Calculated properties

Sc2Hf2Pd9Pt3 intermetallic [I4/mmm, #139] | GGA-PBEsol | average volume per atom 15 A^3/atom
indium manganese vanadium fluoride (InMnVF6) [P312, #149] | GGA-PBEsol | average volume per atom 16 A^3/atom
γ′-TiCo3, +3% biaxial strain parallel to (110) | MEAM (force field) | average volume per atom 12 A^3/atom [experiment: unstrained TiCo3 (Pm-3m): volume 11.80 Å³/atom (diffraction)]
Zr8In4Al3Ga intermetallic [I4/mmm, #139] | GGA-PBEsol | average volume per atom 20 A^3/atom
Ta4Nb7 intermetallic [P-1, #2], pressure: 12 GPa | GGA-PBEsol | average volume per atom 17 A^3/atom
WNi5PtCu5 [Cm], at 5 GPa | GGA-PBEsol | average volume per atom 11 A^3/atom
MgLaYAl intermetallic [P4/nmm, #129] | vdW-DF2 | average volume per atom 29 A^3/atom
InGa3N3As [R3m] | GGA-PBEsol | average volume per atom 15 A^3/atom
Al1 As1 In1 P1 [P3m1, #156] | PET-OMat-S (machine-learned potential) | average volume per atom 25 A^3/atom
titanium telluride (TiTe2) [P63mc, #186] | rev-vdW-DF2 | average volume per atom 27 A^3/atom [experiment: TiTe2 (P-3m1): volume 26.76 Å³/atom (diffraction)]
silver chromium telluride (AgCrTe2) [R-3m, #166] | PET-OMat-S (machine-learned potential) | average volume per atom 29 A^3/atom
EuCa6 intermetallic [R-3, #148] | HSE | average volume per atom 45 A^3/atom